crystal, space group, system, method, remark, result, expt.
Mg4Bi2O9, P-3c1, -, GGA-PBEsol, doubtful: it includes the strain energy of another functional's geometry, formation energy per atom -1.95 eV atom⁻¹, -
ordered Sn₀.₅Si₀.₅O₂, Pmn2₁, "(100) biaxial strain, ε = +1.5%", GGA-PBEsol, -, largest Sn–ligand distance in the first coordination shell 2.121 Å; lattice strain perpendicular to the (100) planes -0.960 %, -
Pt₃NiGeSi₃, Pm, at 12 gigapascals, WC, -, electronic density of states near the Fermi level (within about 0.2 eV) 0.250 states/eV per atom, -
ordered Sn₀.₂₅Ge₀.₁₂₅Si₀.₆₂₅, R3m, "(100) in-plane biaxial strain of +2%, no out-of-plane cell relaxation", GGA-PBEsol, -, E_strained − E_unstrained 9.914 meV/atom; direction-averaged in-plane stress σip (positive for tension) 3.228 GPa, -
KBiHf₂O₆, Amm2, -, GGA-PBE, -, average electron effective mass 1.09 m_0, -
Au₃TaSe₂Te₂, Cmm2, -, PET-OMat-S (machine-learned potential), without LO-TO splitting, highest-frequency Γ mode without LO–TO splitting 236 1/cm, -
ordered W₀.₇₅Mo₀.₂₅S₂, Pmm2, "(010) biaxial strain, ε = -3.6%", HSE06@PBE, -, theoretical Eg (direct) 1.668 eV, "W0.75Mo0.25S2 (alloy, P63/mmc): optical gap 1.9 eV (1 layer, reflectance contrast at room temperature)"
ScBP₂, P3m1, -, LDA, -, electronic density of states near the Fermi level (within about 0.4 eV) 0.417 states/eV per atom, -